Computed values

Ni3Ge in I4/mmm / r2SCAN meta-GGA / DOS at the Fermi level: 0.54 per eV per atom
Sb2Se2S in R3m / HSE06 hybrid DFT / calculated band gap: 0.69 eV [lab value: Sb2Se2S (alloy, Pnma): band gap 1.25 eV (nanostructure, optical absorption)]
Ba2PdBi2 in C2/m / r2SCAN+rVV10 / plasma frequency ωp: 1.92 eV / rms electron group velocity at EF: 3.07 ×10⁵ m/s / electrical resistivity times electron MFP: 48.7 ×10⁻¹⁶ Ω m² / minimum unscreened plasma frequency: 1.54 eV / ωp,max: 2.27 eV / ρλ product along the best axis: 38.8 ×10⁻¹⁶ Ω m²
CaZrO3 in Cmcm / r2SCAN with spin–orbit coupling / magnitude of the valence-band spin splitting: 0.00 meV / VB spin-splitting coefficient α: 0.00 eV Å / conduction-band spin splitting: 0.00 meV / conduction-band spin-splitting coefficient α: 0.00 eV Å
Cs3PtO2 in Pnnm / r2SCAN+rVV10 / maximum spin moment within an atomic sphere: 0.39 Bohr magnetons / E(best non-AM order) − E(best AM order): -1.3 meV per magnetic atom
Rh7Te in Fm-3m / r2SCAN meta-GGA / DOS at the Fermi level: 0.94 per eV per atom
Ga2SiTe in I-42d / r2SCAN+rVV10 / average volume per atom: 25.5 Å^3/atom
Pd3Te2 in P21/m / r2SCAN meta-GGA / first-neighbor distance r(Pd–Te): 2.64 Å
Rb4Y3PuTe8 in R-3m / r2SCAN+rVV10 shifted to the HSE06 gap / n(0): 2.36 / ion-clamped dielectric constant: 5.59 / refractive index at 589 nm: 2.57 / long-wavelength Δn: 0.154 / optical anisotropy Δn (589 nm): 0.248 / direct absorption edge (α = 1 μm⁻¹): 2.42 eV
V8Ga3 in C2/m / r2SCAN meta-GGA / orbital-resolved DOS at EF for V 3d (eV⁻¹ per V atom): 0.83 / orbital-resolved DOS at EF for Ga 4s (eV⁻¹ per Ga atom): 0.019 / orbital-resolved DOS at EF for Ga 4p (eV⁻¹ per Ga atom): 0.18
Ti6NbIn3 in P21/m / r2SCAN meta-GGA / site-resolved magnetic moment (Nb): -0.10 Bohr magnetons
LaYCu2As4 in P4mm / r2SCAN meta-GGA / absorption cross section per particle volume (C_abs/V) for a small sphere immersed in water, 400 to 700 nm: 15 μm²/μm³ / absorption cross section per particle volume (C_abs/V) for a small sphere immersed in water, 700 to 1350 nm: 7.1 μm²/μm³
Ba4AlBi8 in Pmm2 / r2SCAN+rVV10 / average volume per atom: 35.5 Å^3/atom
KAc(CN2)2 in I422 / r2SCAN meta-GGA / mean Bader atomic volume of potassium: 16.5 Å3 / mean Bader atomic volume of actinium: 22.7 Å3 / mean Bader atomic volume of carbon: 6.1 Å3 / mean Bader atomic volume of nitrogen: 16.4 Å3
Ba3AuGa in Fmmm / r2SCAN meta-GGA / real part of the dielectric function at 633 nm: -1.1 / imaginary permittivity ε″ at 633 nm: 11
C13H10N2O in P21 / r2SCAN with spin–orbit coupling / magnitude of the valence-band spin splitting: 0.00 meV / conduction-band spin splitting: 0.00 meV